Calculated properties

Rh2Co4AlGa5 [I4/mmm] / HSE06 / total magnetic moment per atom 0.4 μ_B/atom
AlNiPt2 [P4/mmm] / HSEsol / total magnetic moment per atom 0.3 μ_B/atom
Li2MnSnSe4 [I-4], -3% biaxial strain in the (001) plane / RS-DDH / total magnetic moment per atom 0.0 μ_B/atom
WFe2Ni [P4/mmm] / AM05 / total magnetic moment per atom 0.4 μ_B/atom
Ni5Al [Cmmm], -4.5% uniaxial strain along [001] / LDA / total magnetic moment per atom 0.2 μ_B/atom
MnCoNiZn [F-43m] / HSE06 / total magnetic moment per atom 1.5 μ_B/atom
Mg2Sc2MoWO8 [C2/m] / LC-ωPBE (remark: not the ground state) / total magnetic moment per atom 0.0 μ_B/atom
L10 NiFe [P4/mmm], +3% uniaxial strain along [100], other dimensions held / HSE06 / total magnetic moment per atom 2.1 μ_B/atom [measured: unstrained Fe0.5Ni0.5 (alloy, Fm-3m): saturation moment per atom = 1.56 μB (single crystal, 300 K, disordered, volume magnetization)]
MoVTe4 [P-6m2], -3% uniaxial strain along [1-100] / rVV10 / total magnetic moment per atom 0.2 μ_B/atom
TiCo4Ga [F-43m], on the lattice of LuCo4Ga / PBEsol (remark: doubtful) / total magnetic moment per atom 0.6 μ_B/atom
PdMn7 [Fm-3m], -2% biaxial strain in the (001) plane / MVS (remark: doubtful: the cells may be in different spin or electronic states, so their differences needn't come from the stated change) / total magnetic moment per atom 2.0 μ_B/atom
Ag2AuCoO4 [Pm] / PBEsol / total magnetic moment per atom 0.0 μ_B/atom
inverse Heusler Fe2CoSi [F-43m] / SCAN+rVV10 / total magnetic moment per atom 1.3 μ_B/atom [measured: saturation moment per atom = 1.248 μB (inverse Heusler Xa (Hg2CuTi type))]
MoSbF6 [R-3] / PBEsol+U / total magnetic moment per atom 0.4 μ_B/atom
BaSrFe2C6 [Fm-3m], on the lattice of BaSrFe2O6 / HSE06 / total magnetic moment per atom 0.7 μ_B/atom
Fe7Al2 [P-3m1], +3.6% biaxial strain in the (0001) plane, other dimensions held / r2SCAN / total magnetic moment per atom 2.0 μ_B/atom
Co2ZnSn [Fm-3m], +1.6% biaxial strain in the (110) plane / optB88-vdW / total magnetic moment per atom 0.1 μ_B/atom
full-Heusler MnCo2Ge, at 2.5 GPa / PBEsol / total magnetic moment per atom 1.2 μ_B/atom [measured: MnCo2Ge (Fm-3m) at ambient pressure: saturation moment per atom = 1.267 μB (5 K, SQUID magnetometry)]
Ba2IrBiO6 [P-1] / PBEsol / total magnetic moment per atom 0.2 μ_B/atom
LaMn2Si2 [I4/mmm] / WC / total magnetic moment per atom 0.7 μ_B/atom [measured: saturation moment per atom = 0.616 μB (ThCr2Si2 type, powder, 4.2 K, at 20 kOe, Faraday method)]
Co3NiMn4 [Im-3m] / optB88-vdW / total magnetic moment per atom 2.1 μ_B/atom
LaCr2Ge2C [P4/mmm] / LDA / total magnetic moment per atom 0.5 μ_B/atom
Mn3MoRu2 [P4/mmm] / LDA (remark: doubtful) / total magnetic moment per atom 1.2 μ_B/atom
RuCo2Ni2 [R-3m] / PBEsol / total magnetic moment per atom 0.8 μ_B/atom